Simulation summary

| Compound | Space group | Case | Functional | Volume [Å³ per atom] | experiment |
|---|---|---|---|---|---|
| GeW6 | P21/m, #11 | - | r2SCAN | 15.9 | - |
| Sr2FeCrO5 | P63/mmc | - | r2SCAN+U | 14.6 | - |
| CCrNi | Pc, #7 | - | r2SCAN | 9.6 | - |
| Cu5O4 | P-1, #2 | - | HSE06 | 11.1 | - |
| CaTe (calcium telluride) | F-43m, #216 | - | r2SCAN+rVV10 | 43.7 | CaTe (Fm-3m): volume = 31.93 Å³/atom (diffraction) |
| NpPd2Sb | Pnma | - | r2SCAN+rVV10 | 20.3 | - |
| Ca2Cu5N3 | Pmmm, #47 | - | r2SCAN | 13.8 | - |
| FePdSnGeS4 | P-1 | no spin | r2SCAN+rVV10 | 18.6 | - |
| BiCuVO6 | P-1 | - | r2SCAN+rVV10 | 12.3 | - |
| Zr2WO7 | I4/mcm | - | r2SCAN+rVV10 | 14.8 | - |
| MoN4Ti2 | Pnma, #62 | - | r2SCAN | 10.5 | - |
| F5MgPd | Cm, #8 | - | r2SCAN | 14.1 | - |
| GaIn2Mg | P21/m, #11 | - | r2SCAN | 23.2 | - |
| Al4Bi4Sc | P21/c, #14 | - | r2SCAN+rVV10 | 25.6 | - |
| B2Mn3Y | P6/mmm, #191 | - | r2SCAN | 12.3 | - |
| N2TiZr5 | Pmma, #51 | - | r2SCAN | 17.4 | - |